Simulation summary

We ran r2SCAN on orthorhombic MoIr₅ [Cmmm] (at 4 GPa) and found that its density of states within about 0.2 eV of the Fermi energy is 0.671 states/eV per atom. When BaCdCu [P-6m2] is calculated with BLYP, the C13 is 24.94 GPa, the C33 is 43.97 GPa, the C44 is 14.27 GPa, the polycrystalline Poisson's ratio ν (Hill average) is 0.341, the longitudinal acoustic velocity (polycrystalline average) is 3.114 km s⁻¹ and the shear sound speed (polycrystalline) is 1.529 km s⁻¹. We ran SCAN+rVV10 on hexagonal ZrPdGe [P6̄m2] and found that its enthalpy of formation is -0.97 eV per atom. When RuPtAgAl3 [Amm2] is calculated with BLYP, the volume is 16.0 Å^3/atom. When tetragonal MgCuZn₂ [I4/mmm] is calculated with HSE06 (remark: without LO-TO splitting), the top zone-centre optical mode is 284 cm-1. We ran GFN1-xTB (tight binding) on hexagonal SiSn [P6₃mc] (-1% biaxial strain in the (0001) plane) and found that its volume is 27.2 Å^3/atom. We ran PBEsol+D3 on trigonal Te [P3₁21] (-1% uniaxial strain along [0001]) (remark: doubtful: it relaxed to a cell whose proportions differ from the given one's by over 8%) and found that its volume is 31.0 Å^3/atom. In experiments on unstrained Te (P3221), the volume is 33.77 Å³/atom (diffraction). We ran TM on orthorhombic CuGaSeTe [I2₁2₁2₁] and found that its volume is 24.0 Å^3/atom. We ran r2SCAN on tetragonal TiMnRu₂ [P4/mmm] and found that its volume is 13.9 Å^3/atom. When HfSnO4 [I-4m2] is calculated with PBEsol, the volume is 13.9 Å^3/atom. We ran PBEsol on trigonal Ca₃Cd₂ [P3̄m1] (on the lattice of Ca3Ag2) and found that its phonon-induced electrical resistivity parallel to the basal plane at 300 K is 38.48 uOhm cm, its phonon-limited electrical resistivity ρc at 300 K is 23.64 uOhm cm, its λ is 0.165 and its electronic MFP λe (T = 300 K) is 10.96 nm. We ran HSE06 on rhombohedral SrVF₆ [R3̄m] and found that its minimum optical phonon frequency ω_min at the Γ point (imaginary modes negative) is -515.3 cm-1. We ran WC on hexagonal diamond Sn [P63/mmc] (remark: without LO-TO splitting) and found that its top zone-centre optical mode is 194 cm-1. Measurements on Sn (beta-Sn, body-centred tetragonal, I41/amd) find a highest zone-centre phonon of 125.1 cm⁻¹ (300 K, Raman scattering). We ran RPA@r2SCAN on cubic LiNbIrGa [F4̄3m] and found that its enthalpy of formation is -0.62 eV per atom. When trigonal SrPbF₆ [P312] is calculated with rev-vdW-DF2, the conduction-band effective mass is 0.98 mₑ. When monoclinic H₂CdO₂ [Cm] is calculated with BEEF-vdW, the volume is 10.8 Å^3/atom. In experiments on it, the volume is 9.85 Å³/atom (diffraction).